First-principles data

HSE predicts that chalcopyrite CdSiP2 has a computed smallest direct band-gap energy E_g,dir of 2.02 eV, a computed band gap with SOC of 2.02 eV, a density of 3.96 g/cm3 and an energy relative to the most stable decomposition products of -102 meV per atom. In the lab, CdSiP2 (I-42d) shows a smallest direct gap of 2.65 eV (chalcopyrite, 293 K, thermoreflectance), a band gap of 2.2 eV (chalcopyrite, 298 K) and a density of 4 g/cm³ (chalcopyrite). r²SCAN predicts that RbPd4S2 in P42/mnm, tetragonal has a K_0 of 77 GPa. r²SCAN+U predicts that Ba24GaV7O40 in I-4m2, tetragonal has a formation energy per atom of -2.9 eV per atom. r²SCAN predicts that MgTa2O4 in Pnnm, orthorhombic has a net magnetization of 0.0 Bohr magnetons per atom. the study of a defect (r²SCAN+rVV10, against HSE06's band edges) gives interstitial C in Ga4SbAs3 in P-43m a defect formation energy at mid-gap under the most favorable growth conditions of 4.11 eV and an interstitial E_f at E_F = E_g/2 (elemental chemical potential) of 4.11 eV. the study of a defect (r²SCAN, against HSE06's band edges) predicts that the point defect Rh_V in tetragonal LaVO4 has a defect formation energy at mid-gap under the most favorable growth conditions of 2.27 eV. r²SCAN predicts that ScMnPt6 in P4/mmm has a formation energy per atom of -0.8 eV per atom. GGA-PBEsol gives the (110) facet of In2AsSe in P4/mmm, tetragonal a work function φ of 4.3 eV. r²SCAN+rVV10 predicts that Mg5Te4Se in I-4 has a mean atomic volume of 32 Å^3/atom. r²SCANh gives Cu9Al27BiAs17Se18 in Pmm2 a formation energy per atom of -0.7 eV per atom. HSE06+D3 gives SrGa2As2O7 in R32, rhombohedral a mean atomic volume of 16 Å^3/atom. r²SCAN predicts that ZrNbSb in Pnma, orthorhombic has a K_0 of 143 GPa. r²SCAN predicts that Dy2RuCd2 in I4/mmm, tetragonal (remark: 4f moments left out) has a net magnetization of 0.0 Bohr magnetons per atom. PBEsol ΔSCF, scaled to measurement gives Gd3GaO6 in Cmc21, orthorhombic an estimated lowest 4f→5d absorption energy of Ce³⁺ of 3.11 eV. r²SCAN+rVV10 gives Lu2Pt in Pnma a density of 13.27 g/cm3, an energy of cohesion of 6.14 eV per atom and a Fermi-level density of states of 0.775 per eV per atom. r²SCAN predicts that SrCd2As2 in P-3m1, trigonal has a computed smallest direct band-gap energy E_g,dir of 0.67 eV. r²SCAN gives Ca3Hf2O7 in Cmc21, orthorhombic a mean atomic volume of 13 Å^3/atom. optB86b-vdW predicts that Y4Se7 in P-42m, tetragonal has a density of 5.75 g/cm3, an energy relative to the most stable decomposition products of 20 meV per atom and a Fermi-level density of states of 0.13 per eV per atom. r²SCAN predicts that CrIr3 in Pm-3m, cubic has a majority-minus-minority spin polarisation of the current of 45 %, a minimum plasma frequency over all directions of 7.48 eV, a free-carrier plasma frequency along the direction where it is highest of 7.48 eV, a ρλ of 6.2 10⁻¹⁶ Ω m², a ρλ along the best axis of 6.2 10⁻¹⁶ Ω m² and a worst-axis ρλ product of 6.2 10⁻¹⁶ Ω m². r²SCAN gives CeNi2Zn in P63/mmc, hexagonal a highest magnetic moment on any atom of 0.90 μ_B, a net magnetization of 0.00 T, an absolute value of the spin polarization at E_F of 0.00 % and a lowest energy among non-FM spin configurations, referenced to FM of -5 meV per magnetic atom. r²SCAN predicts that Ba3RuO7 in P4/mbm has a shear modulus μ of 33 GPa and a Young's modulus of elasticity of 87 GPa. HSE06 (on a learned potential's structures, which DFT didn't relax again where its forces were small, with any size correction from that potential's own relaxations, and in HSE06's lattice) gives magnesite (MgCO3) a HSE06-calculated migration energy E_m of H_i along the easiest route of 0.682 eV. the study of a defect (r²SCAN, against HSE06's band edges) gives the point defect Cu_i in thortveitite-type In2Si2O7 a defect formation energy at mid-gap under the most favorable growth conditions of 1.47 eV and a formation energy of interstitial Cu at mid-gap, referenced to elemental Cu of 1.47 eV. r²SCAN predicts that GaAl3P4 in P-43m, cubic has a density of 2.79 g/cm3, an energy relative to the most stable decomposition products of 3 meV per atom and an energy of cohesion of 4.09 eV per atom. a fit to the RPA's screening (on r²SCAN's bands) gives spinel CdIn2O4 in Fd-3m a range-separation parameter of 1.37 Å⁻¹. r²SCAN predicts that the (112) facet of TaCo2B2 in C2/m, monoclinic (slab: large) has a r²SCAN adsorption energy of O of -2.374 eV. r²SCAN+rVV10 predicts that the (100) facet of HfZr4O in C2/c, monoclinic has a surface energy σ of 2.1 J m-2. r²SCAN+U predicts that Ruddlesden-Popper Ca2MnO4 in I41/acd, tetragonal has a shear modulus μ of 85 GPa and a Young's modulus of elasticity of 215 GPa. r²SCAN gives HoCu11Si in C2/m a density of 8.90 g/cm3, an energy relative to the most stable decomposition products of 27 meV per atom and a Fermi-level density of states of 0.34 per eV per atom. r²SCAN predicts that K4BaNb5O15 in P4/mmm, tetragonal has a density of 5.09 g/cm3, an energy relative to the most stable decomposition products of 1 meV per atom, an energy of cohesion of 6.07 eV per atom and a Fermi-level density of states of 0.15 per eV per atom. HSE predicts that fergusonite LuNbO4 in C2/c has a formation energy per atom of -3.3 eV per atom. r²SCAN predicts that the (112) facet of Rh4Be3Si in I4/mmm, tetragonal has a surface energy σ of 2.6 J m-2.